First-principles data

When tetragonal FeMoCoPt (P4/mmm, #123) (superlattice period 2 + 2) is calculated with PET-OMat-S (machine-learned potential), the atomic volume is 13.5 Å^3/atom. When RhAl4 (I4/m) is calculated with DFT-PBEsol, the atomic volume is 14.6 Å^3/atom. When hexagonal HfTe2 (P6_3mc, #186) is calculated with SOGGA, the atomic volume is 28.3 Å^3/atom. We ran PET-OMat-S (machine-learned potential) on rhombohedral SmInSe2 (R-3m, #166) and found that its atomic volume is 30.1 Å^3/atom. We ran DFT-PBEsol on MnCo2Al4 (P4/mmm) (remark: not the ground state) and found that its atomic volume is 12.9 Å^3/atom. We ran DFT-PBEsol on tetragonal SmCoSi (P4/nmm, #129) and found that its atomic volume is 17.7 Å^3/atom. We ran DFT-r2SCAN on monoclinic Ti2W2Co2CuAg (Pm, #6) (superlattice period 1 + 1) and found that its atomic volume is 14.1 Å^3/atom. We ran DFT-PBEsol on CaGeN (P4/nmm) and found that its atomic volume is 15.6 Å^3/atom. We ran DFT-r2SCAN on cubic LiLuPdSi (F-43m, #216) and found that its atomic volume is 15.9 Å^3/atom. When Zr4Co4NiPd (Pmmn) (2 + 2 superlattice) is calculated with PET-OMat-S (machine-learned potential), the atomic volume is 15.6 Å^3/atom. When orthorhombic BaSrCaSnO (Pmmm, #47) (superlattice period 3 + 3) is calculated with DFT-PBEsol, the atomic volume is 26.8 Å^3/atom. When orthorhombic RbF (Cmcm, #63) is calculated with rev-vdW-DF2, the atomic volume is 21.1 Å^3/atom. As measured, RbF (Fm-3m) has a volume of 22.43 Å³/atom (diffraction). When BaSrCd2Bi2H2 (P21/m) (2 + 2 superlattice) is calculated with DFT-r2SCAN, the atomic volume is 25.4 Å^3/atom. We ran DFT-r2SCAN on monoclinic TiGeO4 (P2_1, #4) (superlattice period 4 + 4) and found that its atomic volume is 16.9 Å^3/atom. We ran HSE12s on orthorhombic VMoNi4 (Pmmn, #59) (superlattice period 2 + 2) and found that its atomic volume is 11.3 Å^3/atom. When tetragonal Cu2AlGaTe4 (I-4, #82) (superlattice period 1 + 1) is calculated with PET-MAD-S 1.6 (machine-learned potential), the atomic volume is 27.4 Å^3/atom.